Simulation summary

orthorhombic Pb$_2$Cd$_2$S$_3$Te [Amm2, No. 38] | SG4 | atomic volume: 29.6 Å^3/atom
orthorhombic Ga$_4$AlInN$_6$ [Cmmm, No. 65], -0.8% uniaxial strain along [001] | r2SCAN | atomic volume: 9.8 Å^3/atom
ScO2 [C2/m], -1.2% biaxial strain in the (001) plane | r2SCAN+D3(BJ) | atomic volume: 10.3 Å^3/atom
hexagonal ZrNi$_2$Ge [P6$_3$/mmc, No. 194], +1.6% biaxial strain in the (0001) plane | r2SCAN | atomic volume: 14.5 Å^3/atom
monoclinic Mn$_2$Pd$_8$Ga [C2/m, No. 12] | PET-OMat-S (machine-learned potential) (remark: not the ground state) | atomic volume: 15.2 Å^3/atom
wolframite-type scandium orthotantalate | PBEsol | atomic volume: 11.6 Å^3/atom
chalcopyrite magnesium silicon diphosphide | HSE06 | atomic volume: 20.8 Å^3/atom [experimental value: volume 20.65 Å³/atom (diffraction)]
tetragonal CrPd$_2$Rh [P4/mmm, No. 123] | PBEsol | atomic volume: 13.7 Å^3/atom